compound & symmetry & system & experiment & functional & remark & result \\
\hline
open-framework Si (Si24) & Cmcm & - & Si (Fd-3m): Young's modulus 170 GPa, longitudinal speed of sound 9101 m/s; Si (diamond cubic, Fd-3m): shear modulus 63.7 GPa (300 K, square root of c44(c11-c12)/2 from single-crystal constants); Si (diamond, Fd-3m): Knoop hardness 1150 kgf/mm² (300 K); Si (phase not stated): Poisson's ratio 0.22 (isotropic average) & DFT (PBE) & - & Voigt–Reuss–Hill shear modulus 47.63 GPa; aggregate Young's modulus Y (VRH) 118.6 GPa; ν (Hill average) 0.245; Vickers hardness H_V from an empirical formula 7.192 GPa; v_L (polycrystal) 8.154 km s⁻¹ \\
rhombohedral WS2 & - & - & WS2 (P63/mmc): Young's modulus 302.4 GPa (monolayer) & optB88-vdW & - & Voigt–Reuss–Hill shear modulus 38.94 GPa; aggregate Young's modulus Y (VRH) 95.61 GPa; stiffness matrix element C11 237.3 GPa; stiffness matrix element C12 55.99 GPa; stiffness matrix element C13 13.78 GPa \\
Fe2CoPt & #160 & - & - & EAM (force field) & - & Voigt–Reuss–Hill shear modulus 44.32 GPa; aggregate Young's modulus Y (VRH) 121.4 GPa; stiffness matrix element C11 251.6 GPa; stiffness matrix element C12 128.8 GPa; stiffness matrix element C13 94.24 GPa; stiffness matrix element C33 257.0 GPa \\
Li4SrSe2I2 & #123 & - & - & PET-OMat-S (machine-learned potential) & - & Voigt–Reuss–Hill shear modulus 11.10 GPa; aggregate Young's modulus Y (VRH) 28.50 GPa; stiffness matrix element C11 43.55 GPa; stiffness matrix element C12 14.75 GPa; stiffness matrix element C13 13.72 GPa; stiffness matrix element C33 29.60 GPa \\
CaMgS2 & #166 & - & - & DFT (PBEsol) & - & Voigt–Reuss–Hill shear modulus 43.97 GPa; aggregate Young's modulus Y (VRH) 108.9 GPa; stiffness matrix element C11 125.1 GPa; stiffness matrix element C12 40.64 GPa; stiffness matrix element C13 42.06 GPa \\
RuSi & #198 & in the unit cell of CoSi & - & MACE-MPA-0 (machine-learned potential) & - & Voigt–Reuss–Hill shear modulus 206.9 GPa; aggregate Young's modulus Y (VRH) 541.0 GPa; stiffness matrix element C11 720.5 GPa; stiffness matrix element C12 341.4 GPa; stiffness matrix element C44 219.4 GPa \\
Ag2TaNbO6 & #146 & - & - & MACE-MPA-0 (machine-learned potential) & - & Voigt–Reuss–Hill shear modulus 39.02 GPa; aggregate Young's modulus Y (VRH) 105.9 GPa; stiffness matrix element C11 201.8 GPa; stiffness matrix element C12 103.2 GPa; stiffness matrix element C13 82.58 GPa; stiffness matrix element C33 176.8 GPa \\
thortveitite-type Cd2As2O7 & - & - & - & DFT (PBE) & - & Voigt–Reuss–Hill shear modulus 30.57 GPa; aggregate Young's modulus Y (VRH) 82.41 GPa; ν (Hill average) 0.348; v_L (polycrystal) 5.060 km s⁻¹; transverse elastic wave velocity in the polycrystal 2.445 km s⁻¹; θ_D from elastic constants 336.6 K \\
ScAuSTe & Pmm2 & - & - & PET-OMAD-S (machine-learned potential) & - & Voigt–Reuss–Hill shear modulus 29.78 GPa; aggregate Young's modulus Y (VRH) 73.95 GPa; ν (Hill average) 0.241; v_L (polycrystal) 3.397 km s⁻¹; transverse elastic wave velocity in the polycrystal 1.983 km s⁻¹; θ_D from elastic constants 233.7 K \\
Co2AlNi & #47 & - & - & PET-OMat-S (machine-learned potential) & - & Voigt–Reuss–Hill shear modulus 68.82 GPa; aggregate Young's modulus Y (VRH) 181.8 GPa; ν (Hill average) 0.321; v_L (polycrystal) 5.921 km s⁻¹; transverse elastic wave velocity in the polycrystal 3.043 km s⁻¹; θ_D from elastic constants 451.2 K \\
InGaSb2 & #156 & - & - & DFT (PBE) & doubtful & Voigt–Reuss–Hill shear modulus 22.43 GPa; aggregate Young's modulus Y (VRH) 56.58 GPa; stiffness matrix element C11 71.32 GPa; stiffness matrix element C12 26.03 GPa; stiffness matrix element C13 18.49 GPa; stiffness matrix element C33 87.00 GPa \\
Co3Au & #221 & - & - & EAM (force field) & - & Voigt–Reuss–Hill shear modulus 53.16 GPa; aggregate Young's modulus Y (VRH) 144.7 GPa; stiffness matrix element C11 211.7 GPa; stiffness matrix element C12 154.7 GPa; stiffness matrix element C44 80.58 GPa; ν (Hill average) 0.361 \\
Ta3V7C6 & P-62m & - & - & PET-MAD-S 1.6 (machine-learned potential) & - & Voigt–Reuss–Hill shear modulus 125.7 GPa; aggregate Young's modulus Y (VRH) 321.4 GPa; stiffness matrix element C11 463.1 GPa; stiffness matrix element C12 170.0 GPa; stiffness matrix element C13 121.6 GPa; stiffness matrix element C33 434.4 GPa \\
InN & - & - & C12 104 GPa (wurtzite, 300 K); InN (P63mc): C11 225 GPa (film, grazing-incidence inelastic x-ray scattering), C13 108 GPa (film, grazing-incidence inelastic x-ray scattering), C33 265 GPa (film, grazing-incidence inelastic x-ray scattering) & GFN1-xTB (tight binding) & - & Voigt–Reuss–Hill shear modulus 28.56 GPa; aggregate Young's modulus Y (VRH) 76.24 GPa; stiffness matrix element C11 118.8 GPa; stiffness matrix element C12 57.00 GPa; stiffness matrix element C13 52.36 GPa; stiffness matrix element C33 131.1 GPa \\
Gd2Au2GaAs & #187 & - & - & SevenNet-0 (machine-learned potential) & - & Voigt–Reuss–Hill shear modulus 19.43 GPa; aggregate Young's modulus Y (VRH) 54.41 GPa; stiffness matrix element C11 155.9 GPa; stiffness matrix element C12 123.0 GPa; stiffness matrix element C13 68.20 GPa; stiffness matrix element C33 82.79 GPa \\
Mg2HgS3 & #156 & - & - & MACE-MPA-0 (machine-learned potential) & - & Voigt–Reuss–Hill shear modulus 17.56 GPa; aggregate Young's modulus Y (VRH) 47.48 GPa; stiffness matrix element C11 82.63 GPa; stiffness matrix element C12 41.55 GPa; stiffness matrix element C13 36.62 GPa; stiffness matrix element C33 86.88 GPa \\
GaP & - & - & shear modulus 58 GPa (zincblende, isotropic polycrystal average), Young's modulus 140 GPa, C11 142 GPa (293 K), C12 62.53 GPa (zincblende, single crystal, 300 K, n-type, 1-8e16 cm-3), C44 70.5 GPa (cubic, single crystal), Poisson's ratio 0.31 (single crystal) & PET-OMAD-S+D3(BJ) (machine-learned potential) & - & Voigt–Reuss–Hill shear modulus 45.59 GPa; aggregate Young's modulus Y (VRH) 115.8 GPa; stiffness matrix element C11 124.4 GPa; stiffness matrix element C12 64.04 GPa; stiffness matrix element C44 60.09 GPa; ν (Hill average) 0.271 \\
Ta2CSi & #25 & - & - & PET-MAD-S 1.6 (machine-learned potential) & - & Voigt–Reuss–Hill shear modulus 83.19 GPa; aggregate Young's modulus Y (VRH) 219.9 GPa; ν (Hill average) 0.322; v_L (polycrystal) 5.200 km s⁻¹; transverse elastic wave velocity in the polycrystal 2.665 km s⁻¹; θ_D from elastic constants 366.6 K \\
AgCoNiAl3 & #156 & - & - & PET-OMat-S (machine-learned potential) & - & Voigt–Reuss–Hill shear modulus 48.90 GPa; aggregate Young's modulus Y (VRH) 130.7 GPa; stiffness matrix element C11 236.4 GPa; stiffness matrix element C12 97.87 GPa; stiffness matrix element C13 85.41 GPa; stiffness matrix element C33 195.5 GPa \\
NbSn3S6Se2 & #8 & - & - & MACE-MPA-0 (machine-learned potential) & - & Voigt–Reuss–Hill shear modulus 20.03 GPa; aggregate Young's modulus Y (VRH) 50.20 GPa \\
AlSb & - & - & shear modulus 31.1 GPa (zincblende, isotropic polycrystal average), Young's modulus 79.4 GPa (zincblende, isotropic polycrystal average), C11 89.4 GPa (300 K), C12 43.41 GPa (zinc blende, 300 K), C44 40.76 GPa (zinc blende, 300 K) & rSCAN & - & Voigt–Reuss–Hill shear modulus 32.89 GPa; aggregate Young's modulus Y (VRH) 82.45 GPa; stiffness matrix element C11 86.55 GPa; stiffness matrix element C12 40.40 GPa; stiffness matrix element C44 41.70 GPa \\
Pr2ZnO4 & #139 & - & - & CHGNet 0.3.0 (machine-learned potential) & - & Voigt–Reuss–Hill shear modulus 35.91 GPa; aggregate Young's modulus Y (VRH) 98.03 GPa; stiffness matrix element C11 180.1 GPa; stiffness matrix element C12 143.9 GPa; stiffness matrix element C13 69.63 GPa; stiffness matrix element C33 176.2 GPa \\
MgCdSn2O6 & #146 & - & - & MACE-MPA-0 (machine-learned potential) & - & Voigt–Reuss–Hill shear modulus 56.49 GPa; aggregate Young's modulus Y (VRH) 148.6 GPa; stiffness matrix element C11 258.5 GPa; stiffness matrix element C12 120.7 GPa; stiffness matrix element C13 75.40 GPa; stiffness matrix element C33 181.8 GPa \\
Li3AgCl4 & R-3m & - & - & SevenNet-l3i5+D3(BJ) (machine-learned potential) & - & Voigt–Reuss–Hill shear modulus 13.22 GPa; aggregate Young's modulus Y (VRH) 35.30 GPa; stiffness matrix element C11 57.45 GPa; stiffness matrix element C12 20.29 GPa; stiffness matrix element C13 24.67 GPa; stiffness matrix element C33 70.17 GPa \\